HSE06 gives NiCaO2 in P4/mmm, no. 123 (P = 12 GPa) (remark: doubtful) a calculated bandgap energy of 1.55 eV.
HSE06 predicts that Ti2PbGeO6 in Fm-3m, no. 225 (P = 8 GPa) has a calculated bandgap energy of 2.90 eV.
HSE06 predicts that Hf3Ba4S10 in I4/mmm, no. 139 has a calculated bandgap energy of 1.46 eV.
HSE06 predicts that Mo3CrV8 in C2/m, no. 12 (+1.5% biaxial (100) strain at constant perpendicular cell length) has a calculated bandgap energy of 0.00 eV.
HSE06 gives Al2In3PSb4 in C2, no. 5 ((001) in-plane biaxial strain of +1.5%) a calculated bandgap energy of 0.94 eV.
PBEsol+D3 gives InGa2AlSb4 in Fmm2 (remark: doubtful: the gap is so narrow that the bands may be crossed or inverted) a calculated bandgap energy of 0.11 eV.
HSE06@PBE gives β-Sb2O3 (under uniaxial strain of -1.5% in the [001] direction) a calculated bandgap energy of 2.78 eV. In experiments on Sb2O3 (Pccn), the optical gap is 3.32 eV (taking the transition as direct, at an unstated temperature, by diffuse reflectance, on a powder).
r2SCAN gives CaIrO3-type MnGeO3 (remark: not the ground state) a calculated bandgap energy of 0.87 eV.